Computed values

compound  space group  experiment  theory  remark  ΔEf [eV per atom]
zeta-phase Ta₄C₃  -  -  MACE-MPA-0 (machine-learned potential)  -  -0.62
rhombohedral Cd1 Se1 Sn1 Te1  R3m, No. 160  -  r2SCAN  doubtful: it includes the strain energy of another functional's geometry  -0.41
SnMgO2  P4mm  -  LDA  -  -1.82
orthorhombic Al1 O4 Ta1  Cmmm, No. 65  -  MACE-MPA-0 (machine-learned potential)  -  -3.06
Zr2Si4CGe5  P3m1  -  PBEsol  doubtful: it includes the strain energy of another functional's geometry  0.26
ZrVSiN  R3m  -  PET-OMat-S (machine-learned potential)  -  -0.83
rhombohedral Cu4 Ni2 Pt1  R3m, No. 160  -  PBEsol  doubtful: it includes the strain energy of another functional's geometry  0.03
KNbO3  R-3  KNbO3 (orthorhombic perovskite, Amm2): formation enthalpy -1336 kJ/mol, or -2.769 eV/atom (powder, 298 K, oxide melt solution calorimetry with thermochemical cycle)  PBEsol  -  -2.58
monoclinic Re1 S4 W1  P2₁/m, No. 11  -  PET-OMAD-S (machine-learned potential)  doubtful: it includes the strain energy of another functional's geometry  -0.64
Co3Au3Sn2  R-3m  -  LDA  doubtful: it includes the strain energy of another functional's geometry  0.17
TlGaSe2  P-6m2  -  PBE+D3(BJ)  -  -0.31
hexagonal Ga2 N1 P1  P6̄m2, No. 187  -  LDA  -  0.34
trigonal Al1 As2 In2 Sb1  P3m1, No. 156  -  PBEsol  -  -0.18
tetragonal ordered Hf₀.₂₅Ti₀.₇₅N  P4/mmm, No. 123  -  MACE-MPA-0 (machine-learned potential)  -  -1.78
trigonal C3 Ge1 Si3 Sn1  P3m1, No. 156  -  r2SCAN+rVV10  -  0.35
cubic O1 Sn1 Yb3  Pm3̄m, No. 221  -  PBEsol  doubtful  -1.94